Simulation summary

[PET-OMat-S (machine-learned potential)] trigonal Li3GdSb2 [P-3m1, No. 164]: elastic stiffness coefficient c44 = 32.03 GPa, Hill-averaged Poisson ratio = 0.195, speed of sound (longitudinal, polycrystalline) = 3.965 km s⁻¹, transverse elastic wave velocity in the polycrystal = 2.441 km s⁻¹, θ_D from elastic constants = 287.4 K
[PET-MAD-S 1.6 (machine-learned potential)] orthorhombic Ag3Ge [Pmmn, No. 59]: bulk modulus K = 95 GPa
[GGA-PBEsol] tetragonal Ta3Pt2 [I4/mmm, No. 139]: cell volume per atom = 16.7 Å^3/atom
[CHGNet 0.3.0 (machine-learned potential)] Ni3Au2Zn3 [P-4m2], +1.5% uniaxial strain along [001]: cell volume per atom = 13.9 Å^3/atom
[r²SCAN] orthorhombic URe2, biaxially strained by +1% in the (001) plane: a = 5.900 Å, cell parameter along the b axis = 8.988 Å, unit-cell edge length c = 8.155 Å, ρ_calc = 18.75 g/cm³, mean distance to the closest neighbouring atom = 2.611 Å, distance from uranium to the closest atom in its first coordination shell = 2.674 Å; vs experimental value: URe2 (Cmcm): a = 5.6, b = 9.18, c = 8.46 Å (diffraction, on the paper's own axes)
[SevenNet-0 (machine-learned potential)] cubic Ti3SnO [Pm-3m, No. 221]: wavenumber of the lowest-lying optical phonon at the Brillouin zone centre (negative if imaginary) = 122.7 cm-1
[SG4] orthorhombic Cd3Be2Se5 [Imm2, No. 44]: transverse elastic wave velocity in the polycrystal = 2.058 km s⁻¹, θ_D from elastic constants = 241.7 K
[MACE-MPA-0 (machine-learned potential)] rhombohedral BaNiGe2 [R-3m, No. 166] (remark: without LO-TO splitting): top zone-centre optical mode = 177 cm-1
[HSE] monoclinic nickel tungsten oxide: largest on-site spin moment = 1.730 Bohr magnetons; vs experimental value: ordered moment = 2.25 μB (single crystal, for Ni, single-crystal neutron diffraction)
[HSE] tetragonal cobalt(II) niobate [P4_2/mnm, No. 136]: largest on-site spin moment = 2.708 Bohr magnetons
[SCAN0] triclinic C14H12N2O4 [P-1, No. 2]: theoretical minimum direct energy gap = 4.848 eV
[HSE12s] Na2SiS3 [C2/m]: theoretical minimum direct energy gap = 3.651 eV
[GGA-PBEsol] Cr2N [Pbcn]: E_f = -0.53 eV atom⁻¹; vs experimental value: Cr2N (hexagonal, P-31m): formation enthalpy = -125.5 kJ/mol, or -0.4336 eV/atom (298 K)
[HSE] monoclinic niobium diphosphide [C2/m, No. 12], biaxially strained by -2% in the (010) plane: strain energy per atom = 19.07 meV per atom, mean in-plane stress (negative in compression) = -9.031 GPa
[PBEsol+D3(BJ)] monoclinic AgNCO [Pm, No. 6]: cell volume per atom = 12.6 Å^3/atom
[RS-DDH] rhombohedral SrLa2SnO6 [R-3, No. 148]: theoretical E_gap = 5.94 eV